Ca3Ga3TaSi2O14 (P321): calculated and measured properties

### C66
| source | value | notes |
|---|---|---|
| LAK | 39.7 GPa | calculated |
| vdW-DF2 | 37.4 GPa | calculated |
| r²SCAN0 | 43.9 GPa | calculated |
| optB88-vdW | 38.8 GPa | calculated |
| LDA | 38.3 GPa | calculated |
| rVV10 | 37.5 GPa | calculated |
| PBE0 | 41.4 GPa | calculated |
| rev-vdW-DF2 | 38.5 GPa | calculated |
| r2SCAN | 41 GPa | calculated |
| HSE06+D3 | 42 GPa | calculated |
| BEEF-vdW | 39.6 GPa | calculated |
| PBEsol | 37 GPa | calculated |
| HSE06 | 41.6 GPa | calculated |
| PBE+D3 | 37.9 GPa | calculated |
| expt. | 40.6 GPa | impedance and pulse-echo |
| expt. | 38.3 GPa | 4.2 K, ultrasonic pulse-echo |
| expt. | 44.2 GPa | langasite type, single crystal, 298 K, resonance-antiresonance |

### Static dielectric constant
| source | value | notes |
|---|---|---|
| HSEsol | 26 | calculated |
| r²SCAN0 | 21.4 | calculated |
| r²SCAN+D3 | 24 | calculated |
| r²SCAN+rVV10 | 24.1 | calculated |
| r²SCAN+D3(BJ) | 23.98 | calculated |
| PBE+D3 | 28.7 | calculated |
| PBE0 | 26.4 | calculated |
| r2SCAN | 23.7 | calculated |
| r²SCAN+D4 | 24.3 | calculated |
| HSE06 | 26.6 | calculated |
| r²SCANh | 22.6 | calculated |
| HSE06+D3 | 24 | calculated |
| expt. | 18.2 | langasite type, ordered, single crystal, along a, 298 K |
| expt. | 21.62 | along c, 295 K, free |

### Lattice constant a
| source | value | notes |
|---|---|---|
| vdW-DF-cx | 8.096 Å | calculated |
| optB86b-vdW | 8.118 Å | calculated |
| r²SCAN0 | 8.069 Å | calculated |
| PBE | 8.21 Å | calculated |
| LDA | 7.982 Å | calculated |
| vdW-DF3-opt2 | 8.114 Å | calculated |
| r²SCANh | 8.091 Å | calculated |
| MS2 | 8.099 Å | calculated |
| revPBE+D3 | 8.132 Å | calculated |
| AM05 | 8.119 Å | calculated |
| PBE0 | 8.129 Å | calculated |
| PBEsol | 8.085 Å | calculated |
| r2SCAN | 8.105 Å | calculated |
| HSE06 | 8.132 Å | calculated |
| expt. | 8.107 Å | single crystal, single-crystal X-ray diffraction |

### Density
| source | value | notes |
|---|---|---|
| r²SCAN+rVV10 | 4.69 g/cm³ | calculated |
| r2SCAN | 4.63 g/cm³ | calculated |
| HSE06 | 4.6 g/cm³ | calculated |
| r²SCANh | 4.66 g/cm³ | calculated |
| expt. | 4.63 g/cm³ | langasite type, single crystal, 298 K |

### Lattice constant c
| source | value | notes |
|---|---|---|
| rVV10 | 5.03 Å | calculated |
| PBEsol | 4.972 Å | calculated |
| r2SCAN | 4.978 Å | calculated |
| rev-vdW-DF2 | 4.999 Å | calculated |
| PBE0 | 4.98 Å | calculated |
| BLYP | 5.054 Å | calculated |
| HSE06 | 4.981 Å | calculated |
| SCAN | 4.968 Å | calculated |
| r²SCAN0 | 4.956 Å | calculated |
| r²SCANh | 4.97 Å | calculated |
| PBE | 5.023 Å | calculated |
| vdW-DF-cx | 4.988 Å | calculated |
| HSEsol | 4.945 Å | calculated |
| LDA | 4.92 Å | calculated |
| expt. | 4.982 Å | single crystal, single-crystal X-ray diffraction |
| expt. | 4.986 Å | diffraction |
| expt. | 4.977 Å | single crystal, 100 K, single-crystal X-ray diffraction |